Formula  Symmetry  System  Theory  Remark  Result  measured
ScTaO4  Pc  -  MACE-MPA-0+D3(BJ) (machine-learned potential)  -  formation enthalpy -3.4 eV per atom  -
Ge9SnSi2  Cm  -  DFT (PBEsol)  -  formation enthalpy 0.0 eV per atom  -
Li6Cl4IBr  Cmmm  -  PET-OMat-S (machine-learned potential)  doubtful: the cell and its end members may not have kept one structure  energy relative to the composition-weighted average of Li3Cl2Br and Li3Cl2I in their I4/mmm forms 5.478 meV/atom  -
Mg2SnSiN4  I-4  C substituting for N, 1 in 20  r2SCAN+D3(BJ)-ATM  doubtful  calculated largest gap near EF 1.101 eV  -
TiS2  P63/mmc  sheet, 2 layers  DFT-LDA  -  calculated Eg^dir 0.779 eV  -
ordered Ga0.5In0.5As  P3m1  Zn_{In} (site 1 of 2), substitution level 1/8  DFT-LDA  -  ΔE_sub 0.2 eV  -
ordered GeS0.5Se0.5  P2_1/m  two-dimensional (2D) nanosheet, 4-layer-thick film  rev-vdW-DF2  doubtful  cleavage energy Ecl 0.5 J/m²  -
ZnSnO3  C2/m  (001) surface, 17.4 Å film  HSE06@PBE  -  calculated Eg^dir 3.139 eV  bulk ZnSnO3 (R-3): optical gap = 3.7 eV (at an unstated temperature, by optical absorption)